crystal	symmetry	system	method	remark	result	lab value
LiAlBr4	P-4m2	-	PBE+D3(BJ)	doubtful	hole mass (harmonic mean over directions) 0.575 m_e	-
monoclinic ordered In0.6Al0.2Ga0.2N	Cm	-	GGA-PBEsol	doubtful	hole mass (harmonic mean over directions) 0.169 m_e	-
trigonal ordered ZrS1.5Se0.5	P3m1	-	vdW-DF-C09	-	hole mass (harmonic mean over directions) 0.296 m_e	-
CrF2	P21/c	+0.75% uniaxial strain along [100]	r²SCAN	doubtful	hole mass (harmonic mean over directions) 5.689 m_e	-
rhombohedral GePbSeTe	R3m	-	SCAN	doubtful	hole mass (harmonic mean over directions) 0.101 m_e	-
monoclinic HfO8Si2Sn	P2	(010) in-plane biaxial strain of +2%, no out-of-plane cell relaxation	r²SCAN	doubtful	hole mass (harmonic mean over directions) 2.636 m_e	-
Sr2CdWO6	Imm2	-	r2SCAN+D3(BJ)-ATM	doubtful	hole mass (harmonic mean over directions) 0.653 m_e	-
trigonal ordered ZnS0.5Se0.5	P3m1	under biaxial strain of +1.6% in the (0001) plane	LAK	-	hole mass (harmonic mean over directions) 0.451 m_e	-
rhombohedral cesium zirconium tin iodide (Cs4ZrSnI12)	R-3m	-	GGA-PBE	doubtful	hole mass (harmonic mean over directions) 1.014 m_e	-
MgHg2Zn2S5	Imm2	-	GGA-PBE	-	hole mass (harmonic mean over directions) 0.308 m_e	-
hexagonal MoSeTe	P63mc	-	r2SCAN+rVV10	-	hole mass (harmonic mean over directions) 1.089 m_e; shear modulus (Hill average) 32.80 GPa; Young's modulus (Hill average) 79.29 GPa; elastic constant C11 154.9 GPa; elastic constant C12 37.29 GPa	-
rhombohedral ordered Cd0.25Zn0.75S0.25Se0.75	R3m	-1% [1-100] uniaxial strain	revTPSS	-	hole mass (harmonic mean over directions) 0.292 m_e	-
rhombohedral indium scandium zinc oxide (InScZnO4)	R3m	-1.5% [1-100] uniaxial strain	GGA-PBEsol	-	hole mass (harmonic mean over directions) 1.842 m_e; energy relative to the unstrained cell 1.428 meV/atom; uniaxial stress, positive in tension -2.147 GPa	-
WMoS4	Cm	-	GGA-PBE	-	hole mass (harmonic mean over directions) 0.700 m_e	-
chalcopyrite CuAlSe2	I-42d	-	GGA-PBEsol	-	hole mass (harmonic mean over directions) 0.310 m_e	-
cubic ordered Sr0.5Ca0.5SnO3	Fm-3m	P = 5 GPa	r²SCAN	doubtful	hole mass (harmonic mean over directions) 1.013 m_e	-
tetragonal cadmium mercury tin selenide (CdHgSnSe4)	I-4	-	GLLB-SC	-	hole mass (harmonic mean over directions) 0.211 m_e	-
delafossite ScAgO2	R-3m	-	r²SCAN	-	hole mass (harmonic mean over directions) 0.719 m_e	-
rhombohedral calcium chloride (CaCl2)	R-3m	constrained to the CdCl2 lattice	PBE+D3(BJ)	-	hole mass (harmonic mean over directions) 1.117 m_e	-
monoclinic ordered Ge1.5Si1.5N4	Pm	under biaxial strain of +2.25% in the (001) plane	GGA-PBEsol	doubtful	hole mass (harmonic mean over directions) 1.178 m_e; energy relative to the unstrained cell 13.86 meV/atom	-
monoclinic Br4Si	P21/c	P = 0.5 GPa	rev-vdW-DF2	doubtful	hole mass (harmonic mean over directions) 3.054 m_e	-
hexagonal ClHSr	P63/mmc	-	GGA-PBE	doubtful	hole mass (harmonic mean over directions) 0.847 m_e	-
cubic ordered Sn0.5Si0.5O2	F-43m	-	r²SCAN	doubtful	hole mass (harmonic mean over directions) 2.573 m_e	-
2H-S2W	-	-0.75% [11-20] uniaxial strain	LAK	-	hole mass (harmonic mean over directions) 0.650 m_e	S2W (single-layer 2H, P63/mmc): hole mass 0.45 m_e (monolayer, doped, 85 K, ARPES)
orthorhombic ordered PbS0.5Te0.5	Pmm2	(100) in-plane biaxial strain of +3%, no out-of-plane cell relaxation	GGA-PBE	-	hole mass (harmonic mean over directions) 0.169 m_e	-
orthorhombic ordered W0.75Mo0.25Te2	Pmm2	-	GLLB-SC	-	hole mass (harmonic mean over directions) 0.514 m_e	-
zinc-blende CdS	-	-	LDA	-	hole mass (harmonic mean over directions) 0.253 m_e; shear modulus (Hill average) 18.58 GPa; Young's modulus (Hill average) 51.10 GPa; elastic constant C11 81.68 GPa; elastic constant C12 61.25 GPa	CdS (hexagonal, P63mc): shear modulus 15 GPa (polycrystal, 293 K), Young's modulus 42 GPa (293 K, polycrystal average from single-crystal data); CdS (wurtzite, zincblende): hole mass 0.8 m_e (300 K)
orthorhombic GeNa2O3	Cmc21	under biaxial strain of +0.75% in the (001) plane	r2SCAN+D3(BJ)	-	hole mass (harmonic mean over directions) 3.373 m_e	-
orthorhombic ordered Sr0.5Ca1.5ZnN2	Amm2	under biaxial strain of -0.75% in the (001) plane	r²SCAN	doubtful	hole mass (harmonic mean over directions) 0.814 m_e	-
orthorhombic ordered Hf0.25Zr0.5Ti0.25Se2	Amm2	-	GGA-PBE	-	hole mass (harmonic mean over directions) 0.273 m_e	-
monoclinic GeN4Si2	Cc	-	GGA-PBEsol	doubtful	hole mass (harmonic mean over directions) 1.375 m_e	-
glaserite-type K3NaSe2O8	P-3m1	-	LDA	doubtful	hole mass (harmonic mean over directions) 4.150 m_e	-